DFT results

According to r²SCAN, U2Se4S in P42/nmc has a volume of 22.8 Å³ per atom. At the r²SCAN level, Lu2Sn2O7 in Fd-3m shows a volume of 12.4 Å³ per atom. At the r2SCAN+rVV10 level, Se5TeW3 in Cmc2_1 shows a volume of 21.6 Å³ per atom. At the r2SCAN+rVV10 level, AuGaPo4Zn2 in I-4 shows a volume of 32.0 Å³ per atom. In the lab, NdCrO3 (Pnma) shows a volume of 11.33 Å³/atom (diffraction). At the GGA-PBE level, perovskite neodymium chromite shows a volume of 11.7 Å³ per atom. At the r²SCAN level, AsBeNi4 in Pmc2_1 shows a volume of 10.6 Å³ per atom. According to r²SCAN, CaO6Re2 in Pmc2_1 has a volume of 12.0 Å³ per atom. At the r²SCAN level, Al5Ga2Ni6 in P4/mmm shows a volume of 12.4 Å³ per atom.